Ca4LaO(BO3)3 (Cm): calculated and measured properties

Static dielectric constant: calculated: r2SCAN 11.4 | experiment: 14.3 (along b, free permittivity ε22); 9.87 (along a, free permittivity ε11)
Volume: calculated: PBE+D3 12.91 Å³/atom; PBE0 12.96 Å³/atom; AM05 12.86 Å³/atom; r2SCAN 12.92 Å³/atom; revPBE 13.6 Å³/atom; LAK 13.1 Å³/atom; HSE06 12.97 Å³/atom; PBEsol 12.73 Å³/atom; PBE 13.23 Å³/atom; MS2 12.88 Å³/atom; LDA 12.28 Å³/atom; revPBE+D3 12.96 Å³/atom; HSEsol 12.62 Å³/atom; r2SCAN+D4 12.82 Å³/atom | experiment: 13.01 Å³/atom (diffraction)